Simulation summary

At the DFT (r2SCAN) level, tetragonal ZrNi2Be4 (space group P42/mnm, tetragonal) shows a formation enthalpy of -0.3 eV per atom. According to rev-vdW-DF2, orthorhombic SnS (space group Pnma, orthorhombic) has a formation enthalpy of -0.5 eV per atom. Experimentally, it has a formation enthalpy of -100 kJ/mol (298 K). At the r2SCAN+D4 level, trigonal MoTe2 (space group P31m, trigonal) shows a formation enthalpy of -0.2 eV per atom. Measurements on MoTe2 (P21/m) find a formation enthalpy of -84 kJ/mol, or -0.2902 eV/atom (powder, 298.15 K, quoted from O'Hare and Hope). At the DFT (r2SCAN) level, tetragonal PbSnF4 (space group P4/mmm, tetragonal) shows a formation enthalpy of -2.4 eV per atom. At the hybrid DFT (HSE06) level, rhombohedral BaSrScNbO6 (space group R3, rhombohedral) shows a formation enthalpy of -3.2 eV per atom. At the DFT (r2SCAN) level, orthorhombic Y4NiSb4 (space group Immm, orthorhombic) shows a formation enthalpy of -1.2 eV per atom. At the r2SCAN+rVV10 level, trigonal Ag2PdBr6 (space group P-31m, trigonal) shows a formation enthalpy of -0.3 eV per atom. At the DFT (r2SCAN) level, monoclinic CsNiO2 (space group C2/m, monoclinic) shows a formation enthalpy of -1.3 eV per atom. At the DFT (r2SCAN) level, monoclinic BaLu2O4 (space group P2/c, monoclinic) shows a formation enthalpy of -3.5 eV per atom. At the DFT (r2SCAN) level, orthorhombic Ca2ZnP2 (space group Cmc21, orthorhombic) shows a formation enthalpy of -1.2 eV per atom. According to r2SCAN+rVV10, monoclinic Na2SnSe3 (space group P21/c, monoclinic) has a formation enthalpy of -0.9 eV per atom. At the r2SCAN+D4 level, P4Se2S2 (space group Cmc21) shows a formation enthalpy of -0.1 eV per atom. At the HSEsol level, InAlP2 (space group Cm) shows a formation enthalpy of -0.5 eV per atom. According to DFT (r2SCAN), CrN2 (space group Fd-3m) has a formation enthalpy of 0.2 eV per atom. According to DFT-PBE, orthorhombic TbAgZn (space group Pnma, orthorhombic) has a formation enthalpy of -0.3 eV per atom. At the r2SCAN+U level, orthorhombic Fe2O3 (space group Pnnm, orthorhombic) shows a formation enthalpy of -1.6 eV per atom. Experimentally, Fe2O3 (hematite, R-3c) has a formation enthalpy of -822.54 kJ/mol, or -1.705 eV/atom (298 K).